Calculated properties

[HSEsol] wakefieldite (cerium orthovanadate): c33 = 326 GPa, c44 = 40.3 GPa, c66 = 8.4 GPa
[vdW-DF-cx] rhombohedral perovskite lanthanum aluminum oxide: c33 = 390 GPa, c44 = 115 GPa, c66 = 87.3 GPa; vs measured: C33 411 GPa (Brillouin scattering and ultrasound), C44 121 GPa (Brillouin scattering and ultrasound), C66 93 GPa (Brillouin scattering and ultrasound)
[RPBE] gamma-germanium(IV) nitride: c33 = 328 GPa, c44 = 205 GPa, c66 = 205 GPa
[revPBE+D3] Nb2CAs MAX phase: c33 = 368 GPa, c44 = 199 GPa, c66 = 123 GPa
[DFT-LDA] perovskite potassium cobalt trifluoride (Pm-3m, #221): c33 = 178 GPa, c44 = 31.2 GPa, c66 = 31.2 GPa
[RPBE] pyrite-type platinum diantimonide (Pa-3, #205): c33 = 196 GPa, c44 = 41.5 GPa, c66 = 41.5 GPa; vs measured: C44 59 GPa (pyrite, single crystal, 298 K, ultrasonic pulse-echo)
[LAK] CuH (P63mc): c33 = 158 GPa, c44 = 35.1 GPa, c66 = 28.7 GPa
[r2SCAN+D4] hP12-tungsten diboride (P6_3/mmc, #194): c33 = 731 GPa, c44 = 248 GPa, c66 = 242 GPa
[revPBE] C15 ZrCr2 (Fd-3m): c33 = 242 GPa, c44 = 58.8 GPa, c66 = 58.8 GPa
[revTPSS] tetragonal CeCoIn5 (P4/mmm, #123): c33 = 148 GPa, c44 = 46.5 GPa, c66 = 52.8 GPa
[rev-vdW-DF2] EuB6 (Pm-3m): c33 = 445 GPa, c44 = 64.7 GPa, c66 = 64.7 GPa; vs measured: C44 60 GPa (single crystal, 200 K, ultrasonic)
[revPBE+D3] chalcopyrite copper aluminum sulfide (I-42d, #122): c33 = 122 GPa, c44 = 47.1 GPa, c66 = 47.0 GPa
[rVV10] AlB2-type chromium diboride: c33 = 431 GPa, c44 = 151 GPa, c66 = 231 GPa; vs measured: C33 343.3 GPa (single crystal, 300 K, rectangular parallelepiped resonance), C44 143.1 GPa (single crystal, 300 K, rectangular parallelepiped resonance), C66 233.2 GPa (single crystal, 300 K, rectangular parallelepiped resonance)
[vdW-DF2] quartz-type gallium orthoarsenate: c33 = 87.2 GPa, c44 = 25.4 GPa, c66 = 16.5 GPa; vs measured: C33 103.5 GPa (single crystal, Brillouin spectroscopy), C44 30.7 GPa (single crystal, Brillouin spectroscopy), C66 19.2 GPa (experiment quoted from Cambon et al.)
[DFT-LDA] rock-salt PbSe (Fm-3m): c33 = 151 GPa, c44 = 16.2 GPa, c66 = 16.2 GPa; vs measured: C44 16.42 GPa (rock salt, 195.8 K)
[vdW-DF-cx] rhombohedral Bi2Te3 (R-3m): c33 = 36.7 GPa, c44 = 27.3 GPa, c66 = 26.0 GPa; vs measured: C33 52 GPa (Brillouin scattering near the c axis), C44 27.38 GPa (single crystal, 300 K, sound velocity), C66 23.35 GPa (single crystal, 300 K, sound velocity)
[r²SCAN] rock-salt NaF (Fm-3m): c33 = 122 GPa, c44 = 29.5 GPa, c66 = 29.5 GPa; vs measured: C44 28.2 GPa (NaCl type, single crystal, 298 K)
[r²SCAN] europium iron garnet (Eu3Fe5O12): c33 = 254 GPa, c44 = 68.5 GPa, c66 = 68.5 GPa; vs measured: C44 76.2 GPa (ultrasonic velocities)
[PBE0] monoclinic Ni3Sn4 (C2/m, #12): c33 = 187 GPa, c44 = 79.7 GPa, c66 = 48.8 GPa
[revPBE+D3] rock-salt BaS (Fm-3m): c33 = 101 GPa, c44 = 16.7 GPa, c66 = 16.7 GPa
[optB88-vdW] monazite-(Nd) (neodymium orthophosphate): c33 = 201 GPa, c44 = 55.9 GPa, c66 = 51.8 GPa
[HSE06+D3] sillenite-type Bi12TiO20: c33 = 144 GPa, c44 = 28.6 GPa, c66 = 28.6 GPa; vs measured: C44 25 GPa (295 K, piezoelectric resonance)
[r2SCAN+rVV10] Mg10Si3O14(OH)4 (Pnn2): c33 = 297 GPa, c44 = 95.1 GPa, c66 = 95.2 GPa
[OFR2] cubic chromium metal (Im-3m, #229): c33 = 414 GPa, c44 = 108 GPa, c66 = 108 GPa; vs measured: C44 101 GPa (bcc, single crystal, 298 K)
[DFT-LDA] zircon-type thulium orthophosphate: c33 = 416 GPa, c44 = 87.8 GPa, c66 = 23.1 GPa; vs measured: C44 67 GPa (zircon, earlier measurement), C66 16 GPa (zircon, earlier measurement)
[PBE0] rhombohedral dicalcium nitride (R-3m, #166): c33 = 57.3 GPa, c44 = 3.1 GPa, c66 = 38.6 GPa
[HSE06+D3] rhombohedral Bi2Se3 (R-3m): c33 = 55.1 GPa, c44 = 30.2 GPa, c66 = 35.5 GPa
[r2SCAN+D4] cubic LaFe4Sb12 (Im-3, #204): c33 = 196 GPa, c44 = 54.9 GPa, c66 = 54.9 GPa
[rVV10] cubic Be3Mn4Si3O12S (P-43n, #218): c33 = 156 GPa, c44 = 50.4 GPa, c66 = 50.4 GPa
[SCAN] zinc-blende gallium(III) phosphide (F-43m, #216): c33 = 145 GPa, c44 = 68.3 GPa, c66 = 68.3 GPa; vs measured: C44 70.5 GPa (single crystal, 298 K)
[PBE+D3] fcc copper: c33 = 210 GPa, c44 = 98.8 GPa, c66 = 98.8 GPa; vs measured: C44 75 GPa (single crystal, 300 K), C66 75.2 GPa (single crystal)
[r²SCAN] orthorhombic chromium(III) oxychloride (Pmmn, #59): c33 = 15.8 GPa, c44 = 5.9 GPa, c66 = 59.4 GPa